Simulation summary

With DFT-r2SCAN, we obtain for the (110) surface of B2 CoTi (space group Pm-3m) (8.4 Å film) (remark: doubtful) a magnetization M of 0.16 μ_B/atom.
With DFT (LDA), we obtain for InGaSe2 (space group P-3m1) a calculated widest DOS gap near the Fermi level E_F of 0.250 eV and a calculated gap between the highest occupied and lowest unoccupied levels of 0.250 eV.
With DFT-PBE, we obtain for substitutional vanadium on the tantalum site (next to 4 Fe and 4 Ta) in Ta3Fe (space group Fm-3m) (substituted fraction x = 1/24) a density of states N(E) averaged over approximately E_F ± 0.4 eV of 0.797 states/eV per atom.
Calculations on the (100) surface of TiO2(B) (space group C2/m) (11.5 Å film) with Buckingham (force field) yield a surface energy γ of 1.20 J m⁻². Measurements on TiO2 (rutile, P42/mnm) find a mean surface energy of 2.2 J/m² (calorimetry).
With DFT-PBEsol, we obtain for Mg2Sc2InGaC4 (space group I-42m) a m_h* (harmonic average over directions) of 4.378 mₑ and a maximum zone-centre phonon frequency ω_max of the modelled cell of 547.6 cm^-1.
With optB88-vdW, we obtain for Ir2B3(100) (space group C2/m) (slab thickness = 20.9 Å) (remark: doubtful: it includes the strain energy of another functional's geometry) a surface energy γ of 1.66 J m⁻².
Calculations on a neutral lithium interstitial defect in Ba2ZrTiO6 (space group Cm) (30 atoms/cell) with DFT-PBEsol yield a largest displacement magnitude among host-lattice atoms of 0.418 Å.
With r2SCAN+rVV10, we obtain for a neutral tungsten vacancy defect (next to 6 Ge and 4 Si) in W4Ge3Si5 (space group Amm2) (vs. pure elements, 24 atoms/cell) (remark: doubtful: it includes the strain energy of another functional's geometry) a formation enthalpy of 2.81 eV.
Calculations on a neutral titanium vacancy defect (site 2 of 2) in Ti2HfCN2 (space group Imm2) (vs. pure elements, 30 atoms/cell) with DFT-PBEsol yield a formation enthalpy of 4.78 eV.
Calculations on a neutral Mo vacancy in WMoN (space group I-4m2) (30-atom cell) with DFT-PBEsol yield a density of states N(E) averaged over approximately E_F ± 0.4 eV of 0.505 states/eV per atom.
With DFT-PBE, we obtain for the (010) surface of InS (space group Pnnm) (16.0 Å film) an average nearest-neighbor distance ⟨d_NN⟩ of 2.568 Å, a z_max − z_min of the slab's atomic positions of 13.25 Å and a min. internuclear distance of 2.550 Å.
Calculations on MgZnO2 (space group Pmmn) with HSE06@PBE yield a calculated band gap of 4.28 eV. In experiments on Mg0.5Zn0.5O (alloy), the band gap is 4.5 eV (film, metastable solid solution).
With SevenNet-0+D3(BJ) (machine-learned potential), we obtain for CdInAlO4(11-20) (space group R3m) (slab thickness = 8.4 Å) a surface energy γ of 1.00 J m⁻².
With vdW-DF-cx, we obtain for α-tin(II) oxide (remark: doubtful: the gap is so narrow that the bands may be crossed or inverted) a calculated minimum vertical band gap of 1.832 eV. Measurements on SnO (P4/nmm) find a smallest direct gap of 2.27 eV.
With DFT-PBEsol, we obtain for MoCoB (space group P-62m) a density of states N(E) averaged over approximately E_F ± 0.4 eV of 0.835 states/eV per atom, a spin polarization near the Fermi level of -3.80 % and a largest single-site spin moment (m_max) of 0.152 μB.
Calculations on a neutral aluminum vacancy defect (next to 3 C and 2 O) in aluminium monoxycarbide (space group P-6m2) (32 atoms/cell) with DFT-PBEsol yield a total spin moment m_s of the cell of 1 μB and a largest single-site spin moment (m_max) of 0.135 μB.
With DFT-PBEsol, we obtain for substitutional titanium on the zirconium site in cubic Laves phase ZrZn2 (substituted fraction x = 1/8) an a of 7.257 Å, an average distance from the impurity site to the 16 nearest atoms of 3.020 Å and a ΔV/V (per-atom volumes) of -1.177 %.
With DFT-PBE, we obtain for Ga2AlAs2Sb(11-20) (space group P3m1) (slab thickness = 8.3 Å) an ionization potential of 4.91 eV.
Calculations on KSnAs (space group P63mc) with PET-MAD-S 1.6 (machine-learned potential) yield a volume of 31.4 A^3/atom. As measured, it has a volume of 31.21 Å³/atom (diffraction).
Calculations on Mg2SiGeO6 (space group R3) with rigid-ion Morse (force field) yield a bulk modulus K of 194 GPa.
Calculations on Rb2Au2ICl5 (space group P1) with PET-OMat-S+D3(BJ) (machine-learned potential) yield a volume of 31.1 A^3/atom.
Calculations on a (001) slab of dicopper antimonide (~12 Å thick, outermost Sb replaced by Pb) with DFT-r2SCAN yield an electron work function of 4.11 eV.
With PBEsol+D3, we obtain for an isolated sheet of diarsenic triselenide (space group C2/m) (number of layers: 1) an electron affinity χ of 4.25 eV.
With GFN1-xTB (tight binding), we obtain for In3GaN4 (space group P-43m) a polycrystalline shear modulus in the Voigt-Reuss-Hill approximation of 35.74 GPa, a polycrystalline Young's modulus (Hill) of 93.41 GPa, an InN–GaN mixing energy (F-43m endmembers as reference) of -39.75 meV/atom, a Poisson's ratio (Hill) of 0.307, an empirical-model Hv of 5.396 GPa and a polycrystalline P-wave velocity of 4.594 km s⁻¹.